Formula & Symmetry & System & lab value & Theory & Remark & Result \\
\hline
YSc$_{2}$N$_{3}$ & P$\bar{3}$m1 & under biaxial strain of -2.4% in the (0001) plane, other dimensions fixed & - & DFT-PBE & - & computed band gap 0.00 eV \\
ZrN & P6$_{3}$/mmc & - & ZrN (fcc, Fm-3m): density 7.32 g/cm³ & DFT-PBE & - & density 7.207 g/cm³; mean distance to the nearest neighbour 2.299 Å; lattice constant a 3.193 Å; lattice constant c 5.493 Å; mean distance from the Zr site to its 6 nearest neighbours 2.299 Å \\
IrPtNi6Si8 & Pm & - & - & DFT-PBE & - & density of states within about 0.4 eV of the Fermi level 0.279 states/eV per atom \\
Sb$_{7}$GaAs$_{8}$ & Pm & lattice parameters set to In$_{7}$GaAs$_{8}$ values & - & PBE+D4 & - & computed band gap 0.00 eV \\
PdH & Fm-3m & - & - & DFT-PBEsol & - & density of states within about 0.2 eV of the Fermi level 0.234 states/eV per atom; mean Fermi velocity 7.733 10⁵ m/s \\
In$_{2}$BP$_{3}$ & P3m1 & - & - & MACE-MPA-0 (machine-learned potential) & - & elastic constant C44 21.79 GPa; Poisson's ratio (Hill average) 0.374; Vickers hardness (empirical estimate) 2.926 GPa; longitudinal speed of sound in a polycrystal 4.757 km/s; transverse speed of sound in a polycrystal 2.131 km/s; elastic Debye temperature 256.9 K \\
KInClBr & P4mm & +2% isotropic strain within the (100) plane & - & DFT-PBE & - & energy relative to the unstrained cell 3.672 meV/atom; mean in-plane stress, positive in tension 0.953 GPa \\
FeCoNi$_{2}$ & P$\bar{3}$m1 & - & - & DFT (r2SCAN) & - & volume 10.9 Å³ per atom \\
TiVO$_{4}$ & P$\bar{4}$2$_{1}$m & - & - & PBE+U & - & net moment 0.17 μB per atom \\
ordered Ba$_{0.5}$Sr$_{0.5}$Hf$_{0.5}$Ti$_{0.5}$O$_{3}$ & F$\bar{4}$3m & - & - & MACE-MPA-0 (machine-learned potential) & - & shear modulus (Hill average) 97.52 GPa; Young's modulus (Hill average) 244.6 GPa; elastic constant C11 299.0 GPa; elastic constant C12 99.18 GPa; elastic constant C44 95.95 GPa; Poisson's ratio (Hill average) 0.254 \\
MnP-type WP & Pnma & +2.25% biaxial strain in the (001) plane & unstrained WP (B31, Pnma): band gap 0 eV (a metal, no gap) & DFT-PBE & - & computed band gap 0.00 eV \\
ZnAl$_{2}$GeO$_{6}$ & P$\bar{6}$m2 & at 1.5 GPa & - & rev-vdW-DF2 & - & density of states within about 0.2 eV of the Fermi level 0.083 states/eV per atom \\
ordered Sn$_{0.25}$Ge$_{0.375}$Si$_{0.375}$ & Cm & -1.2% [100] uniaxial strain & - & DFT-PBEsol & - & volume 24.2 Å³ per atom \\
MnFePt$_{6}$ & I4/mmm & - & - & DFT (r2SCAN) & - & net moment 0.00 μB per atom \\
LiCl & F$\bar{4}$3m & - & - & PBE+D3 & doubtful: it includes the strain energy of another functional's geometry & energy relative to the rocksalt structure 4.92 meV/atom \\
Sc2Sb2Se3Te3 & Cm & at 4.5 GPa & - & HSE03 & doubtful: the step to a band edge, which was taken from another method's bands, may not hold here & computed smallest direct gap 0.545 eV \\
ordered MoS$_{1.25}$Te$_{0.75}$ & Pm & - & - & HSE06@PBE & - & computed smallest direct gap 1.507 eV \\
SnGe & F-43m & - & - & DFT (r2SCAN) & - & density of states within about 0.2 eV of the Fermi level 0.015 states/eV per atom; shear modulus (Hill average) 36.18 GPa; Young's modulus (Hill average) 89.05 GPa; energy relative to the P3m1 structure -59.55 meV/atom; Poisson's ratio (Hill average) 0.231; Vickers hardness (empirical estimate) 5.463 GPa \\
PbAs$_{2}$S$_{2}$Te$_{2}$ & R$\bar{3}$m & - & - & DFT (LDA) & without LO-TO splitting & top optical phonon 259 cm⁻¹ \\
2H-ScCuO$_{2}$ & - & +1.2% isotropic strain within the (10$\bar{1}$0) plane & unstrained ScCuO2 (3-layer polytype, R-3m): optical gap 3.88 eV (powder, UV-vis absorption spectra) & B3LYP & - & computed smallest direct gap 4.124 eV \\
ordered Ge$_{0.25}$Si$_{0.75}$ & R3m & +1.5% isotropic strain within the (0001) plane & - & GFN1-xTB (tight binding) & - & lowest optical phonon at the zone centre (negative if imaginary) 79.83 cm⁻¹ \\
RuCo$_{5}$ & P2/m & - & - & DFT-PBE & - & volume 11.5 Å³ per atom \\
Ba$_{2}$NF & P$\bar{3}$m1 & under biaxial strain of +4.5% in the (0001) plane, other dimensions fixed & - & DFT-PBE & without LO-TO splitting & top optical phonon 370 cm⁻¹ \\
SbBN2 & P-3m1 & - & - & DFT (LDA) & - & lowest optical phonon at the zone centre (negative if imaginary) 17.23 cm⁻¹ \\
PtPdSi2 & P21/m & -1.5% uniaxial strain along [100], other dimensions held & - & PW91 & - & density of states within about 0.2 eV of the Fermi level 0.234 states/eV per atom \\
BaAl$_{2}$SnO$_{6}$ & R32 & - & - & HSE06@PBE & - & computed band gap 1.70 eV \\
CuAlMo$_{2}$O$_{8}$ & P2 & - & - & DFT-PBE & - & energy of formation -1.96 eV per atom \\
rhombohedral LaGaO$_{3}$ & - & R3c before relaxation & a = 5.579, c = 13.54 Å (high-temperature, LaAlO3 type, high-temperature phase, hexagonal axes); LaGaO3 (perovskite, Pnma): density 7.208 g/cm³ (from unit-cell volume) & DFT-PBE & - & density 6.992 g/cm³; mean distance to the nearest neighbour 2.087 Å; lattice constant a 5.600 Å; lattice constant c 13.46 Å; shortest distance from Ga to another atom 2.006 Å \\
L12 Pt3Sn & Pm-3m & - & volume 16.00 Å³/atom (diffraction) & DFT-PBE & - & volume 16.7 Å³ per atom \\
Cr$_{2}$Tl & I4/mmm & - & - & DFT-PBEsol & - & lattice constant a 3.033 Å; lattice constant c 9.547 Å; density 11.66 g/cm³; mean distance to the nearest neighbour 2.537 Å; shortest distance from Cr to its first shell of neighbours 2.383 Å; longest distance from Cr to its first shell of neighbours 2.383 Å \\
Mg$_{5}$HgSTe$_{5}$ & Cm & - & - & PET-OMat-S (machine-learned potential) & - & lowest optical phonon at the zone centre (negative if imaginary) 24.13 cm⁻¹ \\
B2 CoFe & Pm$\bar{3}$m & -3% isotropic strain within the (001) plane & unstrained CoFe (Pm-3m): volume 11.66 Å³/atom (diffraction) & MACE-MPA-0 (machine-learned potential) & - & volume 11.4 Å³ per atom \\